Calculated properties

GeSc2S2Te2, 2D slab, in-plane εxx = εyy = -1%; PBEsol; calculated band gap 0.0 eV
TiTaNb2N4 (P3m1), (0001) biaxial strain, ε = -1.5%; r2SCAN+D3(BJ); calculated band gap 0.0 eV
defect chalcopyrite CdGa2Te4 (I-4), +1% biaxial strain in the (100) plane; PW91; calculated band gap 1.1 eV
Li8SiO6 (P63cm); HSE06; calculated band gap 6.7 eV
CdSnO2 (P4mm); HSE06@PBE; calculated band gap 1.1 eV
Sr2SnS4 (Ama2); mBJ; calculated band gap 3.5 eV
Ga7Te10 (R32), under uniaxial strain of +2.4% in the [1-100] direction; HSE06@PBE; calculated band gap 1.6 eV
LaIr3Si2 (P6/mmm); revTPSS; calculated band gap 0.0 eV
HfZr2NbO8 (P-4m2), P = 8 GPa; PBEsol; calculated band gap 0.0 eV
WSSe, sheet, +1.5% biaxial strain in its plane; WC; calculated band gap 1.5 eV
InGa3O6 (Cm), under uniaxial strain of +1.5% in the [010] direction; PBE; calculated band gap 1.6 eV; vs measured: In0.5Ga1.5O3 (alloy, monoclinic beta-Ga2O3 type (dominant), C2/m): band gap = 4.55 eV (film)
Cd2Sb2Te5 (P-3m1); HSE06 (remark: doubtful: the step to a band edge, which was taken from another method's bands, may not hold here); calculated band gap 0.0 eV
Li6TeO6 (R-3), +2.4% biaxial strain in the (0001) plane; HSE06@PBE; calculated band gap 4.8 eV
InGaAl4N6 (Cm); HSE06@PBE; calculated band gap 3.7 eV
CaIrO3-type Ga2O3 (Cmcm); mBJ; calculated band gap 3.6 eV; vs measured: Ga2O3 (C2/m): band gap = 4.9 eV (bulk)
CdHfMoO6 (P312); r2SCAN; calculated band gap 2.5 eV